| Compound | Space group | Case | Theory | Remark | Result | measured |
|---|---|---|---|---|---|---|
| IrCoGe2 | P21 | - | MACE-MPA-0 (machine-learned potential) | - | lowest optical-branch frequency at the BZ center (negative for an imaginary mode) 72.25 cm-1 | - |
| PbFCl-type ClFSr | - | +2.4% (001) biaxial strain, out-of-plane dimension fixed | r2SCAN | doubtful | hole conductivity effective mass (directional harmonic mean) 1.704 m₀ | - |
| CsH2AsO4 (caesium dihydrogen arsenate) | P2_1/m, monoclinic | +1% strain applied along the [100] axis | HSE06@PBE | - | calculated minimum direct energy gap 5.770 eV | - |
| ordered In0.25Ga0.25Al0.5N | Pm, monoclinic | uniaxial [100] strain of +1.5%, laterally clamped | PBEsol | - | E(ε) − E(0) 2.731 meV/atom; uniaxial stress σ (positive in tension) 5.076 GPa | - |
| CoLa2NbS6 | P4/mmm, tetragonal | - | PBE | doubtful | magnetization M 0.01 μB/atom | - |
| ordered CdSe0.5Te0.5 | P-4m2, tetragonal | - | PBE+D3(BJ) | - | calculated minimum direct energy gap 0.485 eV | - |
| alpha-O4Sr2V | I4/mmm, tetragonal | under biaxial strain of -1.5% in the (110) plane | optB86b-vdW | - | DOS within ~0.2 eV of E_F 0.334 states/eV per atom; spin polarisation of the electronic states near the Fermi level 82.53 %; highest spin moment of any atom 0.746 Bohr magnetons | - |
| As2In4NP | R3m, rhombohedral | -3% strain applied along the [0001] axis | GFN1-xTB (tight binding) | - | cell volume per atom 24.2 Å^3/atom | - |
| CuAlO2 (copper(I) aluminate) | P4mm, tetragonal | - | PBEsol | - | cell volume per atom 10.4 Å^3/atom | CuAlO2 (R-3m): volume 10.04 Å³/atom (diffraction) |
| Li2Mn3NiO8 | R-3m, rhombohedral | under biaxial strain of -0.5% in the (0001) plane | LDA+U | not the ground state; doubtful: it includes the strain energy of another functional's geometry | E(ε) − E(0) -2.218 meV/atom | - |
| β-trisilicon tetranitride | P6_3/m, hexagonal | initially P63/m | vdW-DF-cx | - | E_f -1.33 eV per atom | formation enthalpy -828 kJ/mol (powder, 298.15 K, fluorine combustion calorimetry) |
| ordered TiSeTe0.25S0.75 | - | ultrathin sheet | HSE06 | - | calculated band gap E_g 0.17 eV | - |